Simulation summary

Calculations on KTlPbI4 (Cm) with PET-OMat-S (machine-learned potential) yield a cell volume per atom of 45.9 Å³ per atom. With DFT-LDA, we obtain for MgGa2Se4 (Fd-3m) a cell volume per atom of 22.7 Å³ per atom. With r2SCAN meta-GGA, we obtain for Ba2AlNbO6 (Fm-3m) (-1.2% uniaxial strain along [111]) a cell volume per atom of 12.6 Å³ per atom. With DFT-LDA, we obtain for CdAlPS (R3m) a cell volume per atom of 21.6 Å³ per atom. In the lab, MgS (Fm-3m) shows a volume of 17.61 Å³/atom (diffraction). Calculations on MgS (F-43m) with vdW-DF3-opt2 yield a cell volume per atom of 22.7 Å³ per atom. Calculations on Nb2MoZn (P4/mmm) with PET-OMat-S (machine-learned potential) yield a cell volume per atom of 16.7 Å³ per atom. Calculations on WHfSi2 (P21/m) with r²SCAN+SOC yield a cell volume per atom of 15.5 Å³ per atom. With DFT (PBEsol), we obtain for half-Heusler ZrIrAs (F-43m) a cell volume per atom of 18.8 Å³ per atom. When unstrained TiO (Fm-3m) is measured, the volume is 9.89 Å³/atom (diffraction). Calculations on TiO (P-62m) (+3% biaxial strain in the (0001) plane) with DFT (PBEsol) yield a cell volume per atom of 10.5 Å³ per atom. With r²SCAN+D4, we obtain for BiSbTe3 (Pmn21) a cell volume per atom of 34.9 Å³ per atom. In the lab, unstrained InP (F-43m) shows a volume of 25.03 Å³/atom (diffraction). Calculations on rock-salt InP (+1% equibiaxial strain in (110)) with GFN1-xTB (tight binding) yield a cell volume per atom of 20.3 Å³ per atom. With HSE06 hybrid DFT, we obtain for Pt5Ga (Cmmm) a cell volume per atom of 14.9 Å³ per atom. Calculations on ordered IrNiGe0.5Si0.5 (P4mm) with MACE-MPA-0 (machine-learned potential) yield a cell volume per atom of 12.8 Å³ per atom. Calculations on Ba2LaTaO6 (Fm-3m) with HSE06 hybrid DFT yield a cell volume per atom of 16.4 Å³ per atom. Calculations on BaSr2As2 (P-3m1) with DFT (PBEsol) (remark: doubtful: two programs disagree under PBEsol) yield a cell volume per atom of 35.3 Å³ per atom. Calculations on KLi2VO4 (I-42m) with HSE06 hybrid DFT yield a cell volume per atom of 12.6 Å³ per atom. Calculations on Cd3Ga2 (P-3m1) with DFT (PBEsol) yield a cell volume per atom of 21.8 Å³ per atom. Calculations on ordered AlP0.5As0.5 (R-3m) with GFN1-xTB (tight binding) yield a cell volume per atom of 23.0 Å³ per atom. With OFR2, we obtain for TaNbRu (Fmm2) a cell volume per atom of 16.3 Å³ per atom. When Y6WO12 (R-3) is measured, the volume is 13.45 Å³/atom (diffraction). Calculations on Y6WO12 (R-3) with r2SCAN meta-GGA yield a cell volume per atom of 13.5 Å³ per atom. Experimentally, unstrained SiC (24-layer polytype, R3m) has a volume of 10.37 Å³/atom (diffraction). With r2SCAN meta-GGA, we obtain for SiC (C2/m) (uniaxial [100] strain of -2.4%) a cell volume per atom of 10.6 Å³ per atom. Calculations on ordered AgGaS1.5Te0.5 (C2) (+0.75% equibiaxial strain in (010)) with HSE06 hybrid DFT yield a cell volume per atom of 23.9 Å³ per atom. With HSE06 hybrid DFT, we obtain for LuNbSi (P4/nmm) a cell volume per atom of 19.8 Å³ per atom. With rev-vdW-DF2, we obtain for Sn3Ge8Pb (P3m1) a cell volume per atom of 28.9 Å³ per atom. Calculations on BiCuO4 (Cmmm) (+0.5% biaxial strain in the (001) plane) with HISS (remark: doubtful: it relaxed to a cell whose proportions differ from the given one's by over 8%) yield a cell volume per atom of 11.2 Å³ per atom. With HISS, we obtain for MgScSn2 (P4/mmm) a cell volume per atom of 22.6 Å³ per atom. When VNi2 (Immm) is measured, the volume is 11.57 Å³/atom (diffraction). Calculations on VNi2 (I4/mmm) with PET-OMat-S (machine-learned potential) yield a cell volume per atom of 11.6 Å³ per atom. Calculations on ordered In0.25Ga0.5Al0.25As (Pmm2) with MACE-MPA-0 (machine-learned potential) yield a cell volume per atom of 25.0 Å³ per atom. As measured, AgInS2 (I-42d) has a volume of 24.16 Å³/atom (diffraction). Calculations on chalcopyrite AgInS2 with DFT-LDA yield a cell volume per atom of 23.0 Å³ per atom. With r²SCAN+D3(BJ), we obtain for SrHN (I4mm) a cell volume per atom of 14.1 Å³ per atom. Calculations on Ca3VO4 (P2/c) with DFT (PBEsol) yield a cell volume per atom of 12.2 Å³ per atom. With vdW-DF2, we obtain for Rb3AuBr2 (Immm) a cell volume per atom of 43.3 Å³ per atom.